First-principles data

Crystal, Symmetry, Case, measured, Functional, Result
MoW5, #12, -, -, optB88-vdW, electronic DOS in a window of about ±0.2 eV centered on the Fermi energy 0.504 states/eV per atom
Co2FeHf2, #71, -, -, r2SCAN meta-GGA, electronic DOS in a window of about ±0.2 eV centered on the Fermi energy 0.810 states/eV per atom; spin polarisation near the Fermi level -14.53 %; largest on-site spin moment 2.536 μ_B
antiperovskite InNSc3, #221, at 1.5 GPa, -, HSE06 hybrid DFT, electronic DOS in a window of about ±0.2 eV centered on the Fermi energy 0.376 states/eV per atom
ordered Ta0.5Nb0.5Pd2, #65, -, -, DFT-LDA, electronic DOS in a window of about ±0.2 eV centered on the Fermi energy 0.633 states/eV per atom
ReS6W2, #187, -, -, rVV10, electronic DOS in a window of about ±0.2 eV centered on the Fermi energy 0.445 states/eV per atom
AlFe4, #87, -, -, AM05, electronic DOS in a window of about ±0.2 eV centered on the Fermi energy 0.906 states/eV per atom; spin polarisation near the Fermi level -14.56 %; largest on-site spin moment 2.096 μ_B
MoN5Ti4, #139, -, -, r2SCAN meta-GGA, electronic DOS in a window of about ±0.2 eV centered on the Fermi energy 0.427 states/eV per atom
Bi2MgZn2, #164, -, -, r2SCAN meta-GGA, electronic DOS in a window of about ±0.2 eV centered on the Fermi energy 0.178 states/eV per atom
Al4CoCu5, #156, -, -, r2SCAN meta-GGA, electronic DOS in a window of about ±0.2 eV centered on the Fermi energy 0.376 states/eV per atom; spin polarisation near the Fermi level -23.98 %; largest on-site spin moment 2.040 μ_B
BaNbP2, R-3m, -, -, HISS, electronic DOS in a window of about ±0.2 eV centered on the Fermi energy 0.498 states/eV per atom; mean Fermi velocity ⟨v_F⟩ 4.806 10⁵ m/s
PdSn, #62, under uniaxial strain of +1.6% in the [010] direction, -, GGA-PBEsol, electronic DOS in a window of about ±0.2 eV centered on the Fermi energy 0.236 states/eV per atom
Zr4NbN5, R-3m, -, -, LDA (VWN), electronic DOS in a window of about ±0.2 eV centered on the Fermi energy 0.336 states/eV per atom
CoNi3, I4/mmm, -, "CoNi3 (alloy, Fm-3m): ordered moment = 1.9 μB (for Co, neutron diffuse scattering)", HSE06 hybrid DFT, electronic DOS in a window of about ±0.2 eV centered on the Fermi energy 0.412 states/eV per atom; spin polarisation near the Fermi level -49.42 %; largest on-site spin moment 2.085 μ_B
In4PdPt3, #229, -, -, DFT-LDA, electronic DOS in a window of about ±0.2 eV centered on the Fermi energy 0.369 states/eV per atom
As3B2In2N, #38, at 9 GPa, -, r2SCAN meta-GGA, electronic DOS in a window of about ±0.2 eV centered on the Fermi energy 0.356 states/eV per atom
ordered In0.75Al0.25Sb, #10, applied [100]–[010] shear of +1.2%, -, OFR2, electronic DOS in a window of about ±0.2 eV centered on the Fermi energy 0.610 states/eV per atom